MoWS₃Se (space group P3m1) | LDA | average volume per atom 17.5 Å^3/atom
SnHgCuAgTe₄ (space group I4̄), at a pressure of 8 GPa | optPBE-vdW | average volume per atom 29.0 Å^3/atom
GaBNAs (space group P-6m2), at 2 GPa | r2SCAN+D3(BJ) | average volume per atom 15.1 Å^3/atom
NiCoIn₂Sb₂ (space group R3m), +0.5% (101̄0) biaxial strain | N12 | average volume per atom 19.2 Å^3/atom
Sb2Se2ICl (space group C2/m) | HSE06+D3(BJ) | average volume per atom 28.9 Å^3/atom
barium trisulfide (space group P4̄2₁m), +1% (001) biaxial strain | MACE-MPA-0+D3(BJ) (machine-learned potential) | average volume per atom 25.5 Å^3/atom; vs experimental value: unstrained BaS3 (P21212): volume 24.16 Å³/atom (diffraction)
wurtzite beryllium selenide | PBEsol | average volume per atom 16.9 Å^3/atom
TaSi₂C₃ (space group P3m1) | r²SCAN | average volume per atom 11.6 Å^3/atom
W3VSi4 (space group Pmmm) | LDA | average volume per atom 13.7 Å^3/atom
InPtMg (space group F4̄3m) | SOGGA | average volume per atom 20.6 Å^3/atom
HgLiRbSe₂ (space group I4̄m2) | PET-OMAD-S (machine-learned potential) | average volume per atom 26.0 Å^3/atom
AlNbZrC (space group P6₃mc) | PBEsol | average volume per atom 15.5 Å^3/atom
Pd₄ScHfMg₂Sr₂ (space group C222) | HISS+SOC | average volume per atom 23.2 Å^3/atom
Mg₂K₂Si₂O₇ (space group P3̄1m) | LAK | average volume per atom 11.4 Å^3/atom
copper germanium sulfide (space group P31m) | r²SCAN | average volume per atom 18.5 Å^3/atom
ScSr₂SbO₆ (space group I4/m), +0.8% (110) biaxial strain | PBEsol | average volume per atom 13.1 Å^3/atom